cubic intermetallic Tm4MgRu3 in Im-3m, cubic
functional: DFT-r2SCAN
density: 10.56 g/cm³
energy above competing phases: 106 meV/atom
states at Fermi level: 0.67 per eV per atom

orthorhombic intermetallic LaPdCd2 in Cmcm, orthorhombic
functional: DFT-r2SCAN
shear modulus: 28 GPa
Young's modulus: 74 GPa

hexagonal Au2Sb3 (gold antimonide) in P63/mmc, hexagonal, (10-15) surface
functional: r²SCAN+D4
remark: perhaps lowered by a distortion
surface energy: 0.49 J/m²

Sr15CaY8Ta8O48 in I-4
functional: DFT-r2SCAN
net moment: 0.00 μB per atom

rhombohedral intermetallic Mn6Fe7 in R3m, rhombohedral, (0001) surface
functional: DFT-r2SCAN
surface energy: 2.18 J/m²

tetragonal AgHg2GaTe4 (silver mercury gallium telluride) in I-42m, tetragonal, neutral Hg monovacancy
functional: r²SCAN+rVV10
change of the net moment by a vacancy: 0.00 μB

Ni(ClO4)2 in R-3
functional: r²SCAN+U
remark: the magnetic order is undecided
net moment: 0.18 μB per atom

triclinic RuZn16Sn15As24N8 in P1, triclinic, (121) surface
functional: DFT-r2SCAN
remark: perhaps lowered by a distortion
surface energy: 0.74 J/m²

cubic Ni27CdSi26 (nickel cadmium silicide) in Pm-3m, cubic
functional: DFT-r2SCAN
theoretical band gap: 0.00 eV

orthorhombic intermetallic DyGa in Cmcm, orthorhombic
functional: r²SCAN+rVV10
remark: 4f moments left out
net moment: 0.12 μB per atom

NaAg7Cd4Si4Te8Se8 in P1
functional: r²SCAN+rVV10
energy of formation: -0.34 eV per atom

Mn2Pt5Ga in Cmmm
functional: DFT-r2SCAN
net moment: 1.16 μB per atom

nickeline (NiAs) in P63/mmc
functional: DFT-PBEsol
volume: 13.9 Å³ per atom
experiment: volume = 14.07 Å³/atom (diffraction)

monoclinic Ti9GeO20 in C2/m, monoclinic
functional: DFT-r2SCAN
energy of formation: -3.15 eV per atom

trigonal Pd2Bi3Se (palladium bismuth selenide) in P-3m1, trigonal
functional: r²SCAN+rVV10
energy of formation: -0.23 eV per atom

monoclinic Ca2Pt9Ge3 (calcium platinum germanide) in C2/c, monoclinic
functional: DFT-r2SCAN
volume: 16.7 Å³ per atom

monoclinic CuNbTe2 (copper niobium telluride) in Pm, monoclinic, no spin
functional: r²SCAN+rVV10
density: 7.43 g/cm³
cohesive energy: 4.28 eV/atom
states at Fermi level: 0.298 per eV per atom

trigonal InSiSe3 in P-31m, trigonal
functional: DFT-r2SCAN
density: 4.81 g/cm³
energy above competing phases: -34 meV/atom
cohesive energy: 3.55 eV/atom

tetragonal AgCu2SbSe4 in I-42m, tetragonal, (112) surface
functional: DFT-r2SCAN
surface energy: 0.31 J/m²

hexagonal La5Si3 (lanthanum silicide) in P63/mcm, hexagonal, (0001) surface
functional: DFT-r2SCAN
work function: 2.14 eV

Ti2Sn3O10 in P-421m
functional: DFT-HSE06
theoretical least direct gap: 3.46 eV
theoretical band gap with spin-orbit coupling: 3.46 eV
density: 5.98 g/cm³
energy above competing phases: 31 meV/atom

monoclinic Cu16Zn8TiSn7S32 in Cm, monoclinic
functional: r²SCANh
net moment: 0.00 μB per atom

tetragonal La4Bi3Te (lanthanum bismuth telluride) in I4/mmm, tetragonal
functional: DFT-r2SCAN
energy of formation: -1.47 eV per atom

orthorhombic Y2Ru3Ge5 (yttrium ruthenium germanide) in Ibam, orthorhombic
functional: DFT-r2SCAN
energy of the cheapest swap of two unlike atoms: 2.41 eV

monoclinic MnIn31Sn16Se16 (manganese indium tin selenide) in P2, monoclinic
functional: r²SCAN+rVV10
bulk modulus: 42 GPa

Ag3TeSe4 in Cmmm
functional: r²SCAN+rVV10
net moment: 0.00 μB per atom

monoclinic K2CN2 in C2/m, monoclinic
functional: DFT-r2SCAN
density: 2.20 g/cm³
energy above competing phases: -162 meV/atom
cohesive energy: 4.38 eV/atom

orthorhombic Ho2Au3Al4Si2 (holmium gold aluminum silicide) in Cmmm, orthorhombic
functional: DFT-r2SCAN
remark: 4f moments left out
net moment: 0.00 μB per atom

triclinic CaAs2P in P-1, triclinic, (10-1) surface
functional: DFT-r2SCAN
surface energy: 0.67 J/m²

trigonal Ge2Sb2S5 in P-3m1, trigonal
functional: r²SCAN+D4
density: 4.37 g/cm³
energy above competing phases: 143 meV/atom
states at Fermi level: 0.09 per eV per atom

Cu2MoO4 in Fddd
functional: DFT-r2SCAN
density: 4.64 g/cm³
energy above competing phases: 52 meV/atom
cohesive energy: 4.90 eV/atom

monoclinic intermetallic Nd4Mg3Co2 in P2/m, monoclinic
functional: DFT (LDA)
bulk modulus: 50 GPa